rev-vdW-DF2 predicts that Si7C6Ge [R3m] (at 4 GPa) has a cell length a of 3.047 Å, a c-axis lattice parameter of 61.08 Å, a density ρ of 3.462 g cm⁻³, a ⟨d_NN⟩ of 1.916 Å, a shortest Ge–neighbor distance in the first coordination shell of 2.481 Å and a maximum first-shell bond length around germanium of 2.481 Å. DFT-PBEsol gives hcp iron a cell length a of 2.427 Å, a c-axis lattice parameter of 3.840 Å, a density ρ of 9.468 g cm⁻³, a ⟨d_NN⟩ of 2.377 Å, a shortest Fe–neighbor distance in the first coordination shell of 2.377 Å and a maximum first-shell bond length around iron of 2.427 Å. When Fe (cubic) is measured, the density is 7.86 g/cm³ (293 K). DFT-r2SCAN predicts that HfZrN2 [P-3m1] has a cell length a of 3.160 Å, a c-axis lattice parameter of 10.90 Å, a density ρ of 10.49 g cm⁻³, a ⟨d_NN⟩ of 2.269 Å, a shortest N–neighbor distance in the first coordination shell of 2.258 Å and a maximum first-shell bond length around nitrogen of 2.297 Å. DFT-PBE gives AgW3 [P2/m] (P = 7.5 GPa) a cell length a of 2.677 Å, a lattice constant b of 4.520 Å, a c-axis lattice parameter of 5.364 Å, a density ρ of 17.14 g cm⁻³, a ⟨d_NN⟩ of 2.677 Å and a shortest W–neighbor distance in the first coordination shell of 2.677 Å. DFT-PBE predicts that Ti3VO8 [P-4m2] has a cell length a of 3.787 Å, a c-axis lattice parameter of 9.631 Å, a density ρ of 3.877 g cm⁻³, a ⟨d_NN⟩ of 1.938 Å, a shortest Ti–neighbor distance in the first coordination shell of 1.940 Å and a maximum first-shell bond length around titanium of 2.026 Å. DFT-PBE predicts that ordered Rb0.5Li0.5SrCl3 [P4/mmm] (P = 3 GPa) has a cell length a of 5.460 Å, a c-axis lattice parameter of 10.92 Å, a density ρ of 2.451 g cm⁻³, a ⟨d_NN⟩ of 2.946 Å and a mean Sr-site bond distance (CN = 6) of 2.731 Å. DFT-PBE predicts that CdSe (cadmium selenide) [P3221] has a cell length a of 4.277 Å, a c-axis lattice parameter of 9.915 Å, a density ρ of 6.070 g cm⁻³, a ⟨d_NN⟩ of 2.676 Å and a smallest separation between any cadmium atom and another atom of 2.676 Å. Measurements on CdSe (P63mc) find a density of 5.74 g/cm³ (300 K). DFT-PBEsol gives Se2TeY2 [I-4m2] a cell length a of 4.327 Å, a c-axis lattice parameter of 17.57 Å, a density ρ of 4.677 g cm⁻³ and a ⟨d_NN⟩ of 2.784 Å. PBE+D3(BJ) predicts that AlB5N3P3 [C2] has a cell length a of 8.376 Å, a lattice constant b of 4.820 Å, a c-axis lattice parameter of 8.726 Å, a density ρ of 2.063 g cm⁻³, a ⟨d_NN⟩ of 1.605 Å and a lattice parameter β (conventional cell) of 99.27 degrees. DFT-PBEsol gives Co2P2Sr [I4/mmm] (ε_[001] = +1.6%, uniaxial) a cell length a of 3.698 Å, a c-axis lattice parameter of 11.63 Å, a density ρ of 5.584 g cm⁻³, a ⟨d_NN⟩ of 2.378 Å, a shortest Co–neighbor distance in the first coordination shell of 2.188 Å and a maximum first-shell bond length around cobalt of 2.188 Å. In the lab, unstrained Co2P2Sr (uncollapsed tetragonal ThCr2Si2-type, I4/mmm) shows a = 3.794, c = 11.612 Å (300 K, single crystal XRD). PBE+U gives LaLiO8V3 [P3] a cell length a of 5.976 Å and a c-axis lattice parameter of 5.171 Å. PBE+U gives AsAuGdSb [P4/nmm] a cell length a of 4.235 Å and a c-axis lattice parameter of 10.26 Å. DFT-r2SCAN predicts that a sheet of AlI3 has a cell length a of 7.009 Å, a ⟨d_NN⟩ of 2.764 Å, a thickness d from the bottommost to the topmost atom of 3.180 Å, a shortest I–neighbor distance in the first coordination shell of 2.764 Å and a maximum first-shell bond length around iodine of 2.764 Å. DFT-PBEsol predicts that As2MgSn [R3m] (ε_[11-20] = -1.5%, uniaxial) has a cell length a of 4.298 Å, a c-axis lattice parameter of 20.83 Å, a density ρ of 4.430 g cm⁻³, a ⟨d_NN⟩ of 2.576 Å, a shortest Mg–neighbor distance in the first coordination shell of 2.529 Å and a maximum first-shell bond length around magnesium of 2.716 Å. DFT-PBE predicts that Cu7Zn [P2/m] has a cell length a of 4.466 Å, a lattice constant b of 2.602 Å, a c-axis lattice parameter of 8.572 Å, a density ρ of 8.642 g cm⁻³, a ⟨d_NN⟩ of 2.570 Å and a lattice parameter β (conventional cell) of 100.2 degrees. DFT-PBEsol gives PdPtSiSn [Pmc21] (-1.5% biaxial strain parallel to (010)) a cell length a of 3.648 Å, a lattice constant b of 6.542 Å, a c-axis lattice parameter of 5.685 Å, a density ρ of 10.97 g cm⁻³, a ⟨d_NN⟩ of 2.455 Å and a shortest Pt–neighbor distance in the first coordination shell of 2.473 Å. DFT-PBE predicts that Er2Fe17C [C2/m] has a cell length a of 9.577 Å, a lattice constant b of 8.558 Å, a c-axis lattice parameter of 6.375 Å and a lattice parameter β (conventional cell) of 99.40 degrees. rev-vdW-DF2 predicts that Bi2GeSb2Te7 [P-3m1] has a cell length a of 4.346 Å, a c-axis lattice parameter of 23.82 Å, a density ρ of 6.936 g cm⁻³ and a ⟨d_NN⟩ of 3.061 Å. DFT-r2SCAN gives SnGe [Imm2] a cell length a of 4.324 Å, a lattice constant b of 4.334 Å, a c-axis lattice parameter of 18.47 Å, a density ρ of 5.509 g cm⁻³, a ⟨d_NN⟩ of 2.616 Å and a shortest Ge–neighbor distance in the first coordination shell of 2.545 Å. PBE+D3(BJ) predicts that ReS2Te2V [P-6m2] (-1.5% biaxial strain parallel to (0001)) has a cell length a of 3.208 Å, a c-axis lattice parameter of 12.33 Å, a density ρ of 8.409 g cm⁻³, a ⟨d_NN⟩ of 2.526 Å, a shortest Te–neighbor distance in the first coordination shell of 2.701 Å and a maximum first-shell bond length around tellurium of 2.701 Å. DFT-PBEsol predicts that Co2NiPtSi4 [Pm] (-1% biaxial strain parallel to (001)) has a cell length a of 5.107 Å, a lattice constant b of 3.300 Å, a c-axis lattice parameter of 5.819 Å, a density ρ of 8.196 g cm⁻³, a ⟨d_NN⟩ of 2.275 Å and a shortest Pt–neighbor distance in the first coordination shell of 2.368 Å. DFT-PBE gives CaGa3Ni2 [Cmcm] a cell length a of 9.781 Å, a lattice constant b of 7.891 Å and a c-axis lattice parameter of 5.159 Å. DFT-r2SCAN gives Mo3P (trimolybdenum phosphide) [I-42m] a cell length a of 9.804 Å, a c-axis lattice parameter of 4.822 Å, a density ρ of 9.137 g cm⁻³ and a ⟨d_NN⟩ of 2.467 Å. Experiment gives it a = 9.794, c = 4.827 Å (α-V3S type) and a density of 9.07 g/cm³ (α-V3S type, 298 K). DFT-PBE predicts that BiFeO2S [P4mm] (ε_[110] = +4.5%, uniaxial) has a cell length a of 3.893 Å, a c-axis lattice parameter of 5.575 Å, a density ρ of 6.470 g cm⁻³, a ⟨d_NN⟩ of 2.148 Å, a shortest Bi–neighbor distance in the first coordination shell of 2.378 Å and a maximum first-shell bond length around bismuth of 2.378 Å. DFT-PBEsol gives O6ScSr2Ta [C2/c] (+0.5% biaxial strain parallel to (001)) a cell length a of 8.018 Å, a lattice constant b of 8.135 Å, a c-axis lattice parameter of 7.967 Å, a density ρ of 6.354 g cm⁻³, a ⟨d_NN⟩ of 2.115 Å and a shortest Sc–neighbor distance in the first coordination shell of 2.077 Å. DFT-r2SCAN predicts that Cd3SeTe2 [Imm2] has a cell length a of 4.544 Å, a lattice constant b of 13.63 Å, a c-axis lattice parameter of 6.400 Å, a density ρ of 5.627 g cm⁻³, a ⟨d_NN⟩ of 2.723 Å and a shortest Se–neighbor distance in the first coordination shell of 2.663 Å. DFT-PBE predicts that CoSi2TaZr [I-4m2] (-1% biaxial strain parallel to (001)) has a cell length a of 3.773 Å, a c-axis lattice parameter of 11.13 Å, a density ρ of 8.119 g cm⁻³, a ⟨d_NN⟩ of 2.505 Å, a shortest Co–neighbor distance in the first coordination shell of 2.487 Å and a maximum first-shell bond length around cobalt of 2.668 Å. DFT-PBE predicts that B2FeNi [I-4m2] has a cell length a of 2.954 Å, a c-axis lattice parameter of 14.72 Å, a density ρ of 7.037 g cm⁻³, a ⟨d_NN⟩ of 1.957 Å, a shortest B–neighbor distance in the first coordination shell of 1.804 Å and a maximum first-shell bond length around boron of 1.804 Å. DFT-PBEsol predicts that ordered MgGe0.5Si0.5N2 [I-4] (P = 10 GPa) has a cell length a of 4.610 Å, a c-axis lattice parameter of 7.958 Å, a density ρ of 4.033 g cm⁻³ and a ⟨d_NN⟩ of 1.826 Å. DFT-PBEsol predicts that beta-cupric pyrophosphate [C2/m] (remark: not the ground state) has a cell length a of 6.970 Å, a lattice constant b of 8.126 Å, a c-axis lattice parameter of 4.587 Å, a density ρ of 4.104 g cm⁻³, a ⟨d_NN⟩ of 1.603 Å and a lattice parameter β (conventional cell) of 110.4 degrees. Measurements on Cu2P2O7 (C2/c) find a density of 4.15 g/cm³. DFT-PBEsol gives Fe3MnNiPt [P4mm] (remark: doubtful) a cell length a of 2.559 Å, a c-axis lattice parameter of 10.63 Å, a density ρ of 11.36 g cm⁻³, a ⟨d_NN⟩ of 2.486 Å, a shortest Ni–neighbor distance in the first coordination shell of 2.481 Å and a maximum first-shell bond length around nickel of 2.559 Å. DFT-PBEsol gives CuPd2Sn [P-6m2] a cell length a of 3.844 Å, a c-axis lattice parameter of 5.509 Å, a density ρ of 9.308 g cm⁻³ and a ⟨d_NN⟩ of 2.599 Å. In the lab, CuPd2Sn (cabriite, Pmmm) shows a density of 10.73 g/cm³ (X-ray density).